Crystal & Space group & System & Functional & Remark & Result & lab value \\
\hline
Cd3PBrI2 & Pm & +1.5% uniaxial strain along [010], other dimensions held & DFT (PBEsol) & - & lowest optical phonon frequency at Γ (imaginary shown as negative) 24.35 cm^-1; average ε∞ 5.510; mean long-wavelength refractive index 2.347 & - \\
ordered Mg0.6Zn0.4O & R-3m, #166 & external pressure of 4 GPa & r2SCAN meta-GGA & - & ΔV/V0 -2.114 % & - \\
Mn2B2Si & Cmmm & -2.4% biaxial strain in the (001) plane, other dimensions held & PET-OMat-S (machine-learned potential) & without LO-TO splitting & highest Γ-point phonon frequency 930 cm^-1 & - \\
Cd3ZnS2Te2 & P3m1 & at 4.5 GPa & HSE06 hybrid DFT & - & mean atomic volume 26.6 Å3/atom & - \\
Fe9Ge & C2/m, #12 & - & r2SCAN meta-GGA & - & d_min(Fe–first shell) 2.447 angstrom; longest Fe–neighbour distance in the first coordination sphere 2.973 angstrom & - \\
CsNa2H3 & Immm, #71 & - & DFT (PBEsol) & without LO-TO splitting & highest Γ-point phonon frequency 878 cm^-1 & - \\
CaCrBr5Cl & P1, #1 & - & r²SCAN+rVV10 & - & net spin moment 0.25 μB/atom & - \\
SrNbNO2 & I4cm, #108 & uniaxial strain ε = +0.5% along [110] & HSE06 hybrid DFT & - & lowest optical phonon frequency at Γ (imaginary shown as negative) 56.65 cm^-1 & - \\
Rb3TaO8 & I-42m & - & PBE0@PBE & - & calculated band gap 6.36 eV & - \\
CsCl-type YRh & - & - & DFT-LDA & - & mean atomic volume 18.8 Å3/atom & volume = 19.77 Å³/atom (diffraction) \\
anti-rutile dititanium nitride & - & uniaxial strain ε = +1.5% along [110] & PET-OMat-S (machine-learned potential) & - & mean atomic volume 12.5 Å3/atom & unstrained Ti2N (P42/mnm): volume = 12.37 Å³/atom (diffraction) \\
NbCo2Cu & Fm-3m, #225 & - & r2SCAN meta-GGA & - & mean atomic volume 12.2 Å3/atom & - \\
Al8NP7 & P-4m2, #115 & - & evGW0@r²SCAN & - & calculated band gap 1.71 eV & - \\
Ba3InO & Pm-3m & - & HSE06 hybrid DFT & - & Poisson's ratio (Voigt–Reuss–Hill average) 0.320; aggregate compressional wave velocity VP 3.081 km/s; vt (polycrystal) 1.584 km/s; elastic-constant Debye temperature TD 163.9 K & - \\
cesium niobate (CsNbO3) & R3m, #160 & - & DFT (PBEsol) & - & static dielectric constant 13.4 & - \\
ordered Zn0.5Hg0.5S & P3m1, #156 & fixed ZnHgSe2 cell & PBE0 & - & calculated direct gap Eg,dir 1.578 eV & - \\
Zr2TiMoN4 & I4/mmm & - & SevenNet-0 (machine-learned potential) & - & bulk modulus B0 262 GPa & - \\
CsLiZnF6 & P312, #149 & +4.5% shear, axes [11-20] and [1-100] & PET-OMat-S (machine-learned potential) & without LO-TO splitting & highest Γ-point phonon frequency 443 cm^-1 & - \\
PdSnS4 & C2/m, #12 & - & r²SCAN+D3(BJ) & - & calculated band gap 0.68 eV & - \\
BaAlZn2 & Fm-3m, #225 & - & DFT (PBEsol) & without LO-TO splitting & highest Γ-point phonon frequency 162 cm^-1 & - \\
Nb10SnPb & C2/m, #12 & uniaxial strain ε = -2.25% along [100] & DFT-LDA & - & D(E) averaged from about 0.4 eV below to about 0.4 eV above EF 0.817 states/eV per atom; strain energy 4.028 meV atom⁻¹; longitudinal stress in uniaxial tension (+) or compression (−) -3.286 GPa & - \\
MgCd2WO6 & R3 & +1.5% shear strain between [0001] and [11-20] & DFT (PBEsol) & - & calculated band gap 2.50 eV & - \\
TiCu3 & P63/mmc, #194 & fixed TiRh3 cell & HSE06 hybrid DFT & - & D(E) averaged from about 0.2 eV below to about 0.2 eV above EF 0.700 states/eV per atom & - \\
MgYCuAsP & Cm, #8 & - & DFT (PBEsol) & - & vt (polycrystal) 2.961 km/s; elastic-constant Debye temperature TD 365.2 K & - \\
PbCu2SiSe2Te2 & C2, #5 & - & optB86b-vdW+U & - & mean atomic volume 25.0 Å3/atom & - \\
GaAlSb2 & Pmm2 & - & PET-OMAD-S (machine-learned potential) & - & E_f -0.12 eV atom⁻¹ & - \\
Ti2VAu & P42/mmc & - & r2SCAN meta-GGA & - & unit cell dimension a 5.004 angstrom; lattice parameter c 4.982 angstrom; density ρ 9.149 g cm⁻³; mean nearest-neighbour distance 2.551 angstrom & - \\
Pd5Sn & C2/m & +3% biaxial strain in the (010) plane, other dimensions held & r²SCAN+SOC & - & D(E) averaged from about 0.2 eV below to about 0.2 eV above EF 0.670 states/eV per atom & - \\
Sc2S2Se & Immm, #71 & - & RPA@r²SCAN & - & E_f -2.13 eV atom⁻¹ & - \\
Hf2CP & P63/mmc, #194 & - & HSE06 hybrid DFT & - & calculated band gap 0.00 eV & - \\
MnFePt2Ni4 & C222 & - & HSE06 hybrid DFT & - & mean atomic volume 13.1 Å3/atom & - \\
PdSnSe2 & R-3m, #166 & - & PET-OMAD-S (machine-learned potential) & - & E_f -0.35 eV atom⁻¹ & - \\